Calculated properties

formula	symmetry	case	functional	remark	result	observed
WSTe	R3m	-	GW (G₀W₀@PBE)	-	theoretical band gap E_g 0.76 eV	-
ordered Mg0.5Zn0.5Li3	P4/mmm	-	LAK	doubtful: it includes the strain energy of another functional's geometry	heat of formation -0.04 eV per atom	-
L10 FePd	-	AFM stacking of FM (001) layers	PBEsol	-	lattice parameter a 2.693 Å; c-axis lattice parameter 3.634 Å; ρ 10.22 g/cc; mean nearest-neighbor separation 2.632 Å	FePd (L1_0, P4/mmm): a = 2.73, c = 3.73 Å (small primitive tetragonal cell)
ordered Mg0.25Zn0.75Se	P3m1	(0001) biaxial strain, ε = +1.5%	PBE	-	average volume per atom 24.8 Å³/atom	-
AgInBi2	Immm	(001) biaxial strain, ε = +1%	MS2	-	average DOS within approximately ±0.2 eV of the Fermi level 0.500 states/eV per atom; average Fermi velocity 8.465 10⁵ m/s	-
FeAlO3	R32	-	PBEsol+U	-	average volume per atom 9.2 Å³/atom	FeAlO3 (Pna21): volume 9.82 Å³/atom (30 K, diffraction)
In6GaN2As5	R3m	-	PET-MAD-S 1.6 (machine-learned potential)	-	min. optical phonon freq. at Γ (imag. as negative) 26.01 cm-1	-
HfZrTi2N2	P21	-2.4% biaxial strain in the (010) plane	LDA	-	average DOS within approximately ±0.4 eV of the Fermi level 0.535 states/eV per atom	-
ScNbGe2	Pmn21	(100) biaxial strain, ε = +1.5%	PBE	-	average DOS within approximately ±0.2 eV of the Fermi level 0.293 states/eV per atom; E_strained − E_unstrained 4.694 meV per atom; mean in-plane stress σ_∥ (positive = tensile) 2.855 GPa	-
N-phase NaNbO3	-	-	MACE-MPA-0+D3(BJ) (machine-learned potential)	without LO-TO splitting	highest optical phonon frequency at Γ 902 cm-1	-
NaCl-type ZnS	-	-	PBEsol	doubtful: it includes the strain energy of another functional's geometry	energy relative to the P3m1 phase 268.4 meV per atom	-
Co4NiGe	P-6m2	-	MACE-MPA-0 (machine-learned potential)	-	average volume per atom 11.4 Å³/atom	-